Simulation summary

1. LiF: r2SCAN, harmonic r2SCAN frequency of the lowest optical mode at Γ (negative values denote imaginary frequencies) 319 1/cm, r2SCAN wavenumber of the highest optical mode at Γ excluding the non-analytical term 319 1/cm, lowest wavenumber of the cell-doubling phonons calculated with r2SCAN (negative if imaginary) 221 1/cm, frequency of the most unstable phonon mode from r2SCAN (negative, or 0 if all modes are stable) 0 1/cm, maximum phonon energy ħω_max (r²SCAN) 659 1/cm, phonon DOS centroid (r2SCAN) 336 1/cm [experiment: highest zone-centre phonon 305.2 cm⁻¹]
2. RbLu<sub>2</sub>F<sub>7</sub> (C2/m, no. 12): r2SCAN+rVV10 ΔE<sub>f</sub> -4.11 eV atom⁻¹
3. CsCuO (Cmcm): GGA-PBE D<sub>calc</sub> 4.29 g cm⁻³, formation energy ΔE<sub>cp</sub> relative to the most competing phases -64 meV per atom, cohesive energy E<sub>c</sub> 3.42 eV atom⁻¹
4. Mg3TeS2 (Cc): r2SCAN+rVV10 mean atomic volume 25.6 Å³/atom
5. Gd<sub>4</sub>Cd<sub>2</sub>As<sub>5</sub> (P-3m1, no. 164): r²SCAN D<sub>calc</sub> 7.52 g cm⁻³, formation energy ΔE<sub>cp</sub> relative to the most competing phases 52 meV per atom, cohesive energy E<sub>c</sub> 4.22 eV atom⁻¹, total DOS at the Fermi energy 0.23 per eV per atom
6. BeAl2O4 (P-3m1): PBE0 ΔE<sub>f</sub> -3.04 eV atom⁻¹ [experiment: BeAl2O4 (chrysoberyl, Pnma): formation enthalpy -2298.5 kJ/mol (298 K)]
7. Pa<sub>2</sub>O<sub>4</sub>S (R-3m, no. 166), gap: HSE06, wavelength: 589, thickness: 500: r2SCAN with independent particles and HSE06's gap, at 589 nm real part of the refractive index at 589 nm (provided the direct gap exceeds the photon energy) 3.17, birefringence at 589 nm (if below the direct band gap) 0.017
8. Mn<sub>2</sub>MoGa (Fm-3m, no. 225): GGA-PBEsol net spin moment 0.24 μB per atom
9. Rb2TcOF4 (Cmcm): r²SCAN ΔE<sub>f</sub> -2.66 eV atom⁻¹
10. La<sub>2</sub>MgMoO<sub>6</sub> (P-1, no. 2): r2SCAN+U G 65 GPa, E-modulus 172 GPa
11. FrRaCrF5 (I4/mmm): r2SCAN+U+rVV10 mean atomic volume 20.6 Å³/atom
12. NaBiS<sub>2</sub> (I4<sub>1</sub>/amd, no. 141): HSE06 with spin-orbit coupling computed E<sub>g</sub> 0.25 eV [experiment: NaBiS2 (alloy, Fm-3m): band gap 1.4 eV (nanostructure, optical absorption)]